PBEsol gives InGaScAlO6 in R3 (+1% uniaxial strain along [0001]) a volume of 11 Å³ per atom.

MACE-MPA-0 (machine-learned potential) predicts that Si2Sb2O in I4/mmm has a volume of 27 Å³ per atom.

As measured, VSi2 (P6222) has a volume of 12.82 Å³/atom (diffraction). PBEsol gives hexagonal VSi2 a volume of 12 Å³ per atom.

MACE-MPA-0 (machine-learned potential) gives BiSbAs2O10 in P-1 ((100) plane strained biaxially by +1%) a volume of 15 Å³ per atom.

In experiments on RhBi2 (P21/c), the volume is 24.14 Å³/atom (diffraction). PBE gives alpha-RhBi2 a volume of 26 Å³ per atom.

PBEsol predicts that ordered Hg0.5Zn0.5S in P63mc (uniaxially strained by +1.6% along [11-20]) has a volume of 22 Å³ per atom.

PBEsol+D3(BJ) gives PbHgS2 in R-3m a volume of 22 Å³ per atom.

optB88-vdW predicts that ordered Ba0.75Sr0.25O in Pm-3m (uniaxially strained by +4.5% along [001]) has a volume of 21 Å³ per atom.